First-principles data

| Formula | Symmetry | Case | Theory | Average volume per atom [A^3/atom] | observed |
|---|---|---|---|---|---|
| cubic CGeSc₃ | No. 221 | - | r2SCAN | 17.4 | - |
| tetragonal Cu₂I₄Zn | No. 111 | - | r2SCAN+SOC | 31.2 | - |
| LiBaSb | P-6m2 | - | PET-MAD-S 1.6 (machine-learned potential) | 32.2 | LiBaSb (P63/mmc): volume = 31.22 Å³/atom (293 K, diffraction) |
| tetragonal In₄N₂PSb | No. 115 | - | PBEsol+D3(BJ) | 21.2 | - |
| cubic AlO₆Pb₂Ta | No. 225 | 4.5 GPa | SevenNet-0 (machine-learned potential) | 12.1 | - |
| orthorhombic NbNi₂ | No. 71 | - | PBEsol | 12.6 | - |
| rhombohedral CdMgO₄Zn₂ | No. 160 | - | r2SCAN | 12.8 | - |
| cubic AlCl₆Cs₂Na | No. 225 | - | PBEsol+D3(BJ) | 25.3 | - |
| trigonal C₄PtSi₄Sn | No. 156 | - | HSE12s+SOC | 12.5 | - |
| InAlGa2P3As | Pm | - | AM05 | 22.5 | - |
| Hf4Nb4InGa | Cmmm | - | HSE06 | 19.7 | - |
| monoclinic BGa₂InSb₄ | No. 6 | +2% isotropic strain within the (001) plane | PBEsol | 27.8 | - |
| orthorhombic Fe₆Ge₂SiSn₃ | No. 71 | - | PBEsol | 13.0 | - |
| rhombohedral ordered Cd₀.₆Hg₀.₄Te | No. 160 | - | Stillinger-Weber (force field) | 33.9 | - |
| monoclinic Ga₂In₂SSe₃ | No. 6 | -3% isotropic strain within the (001) plane | r2SCAN+D3(BJ) | 25.1 | - |
| monoclinic N₆Zn | No. 14 | +1.5% isotropic strain within the (100) plane | rVV10 | 14.2 | - |
| rhombohedral BiO₆SbZn₂ | No. 148 | - | r2SCAN | 13.1 | - |
| Pt3Se8 | R-3 | - | r2SCAN+D3(BJ)-ATM | 20.7 | - |
| monoclinic Ga₅InSSe₅ | No. 8 | 1 GPa | r2SCAN+D3(BJ) | 24.0 | - |
| triclinic O₈PbSn₅ | No. 2 | - | rVV10 | 17.9 | - |
| cubic perovskite F₃KZn | - | - | PBEsol | 13.3 | volume = 13.29 Å³/atom (diffraction) |
| tetragonal Ge₃RhSr | No. 107 | 5 GPa | SevenNet-0 (machine-learned potential) | 19.6 | - |
| tetragonal AlMgSr₂ | No. 99 | - | r2SCAN | 34.9 | - |
| orthorhombic NiRuSi₂Sr | No. 22 | - | vdW-DF3-opt2 | 17.2 | - |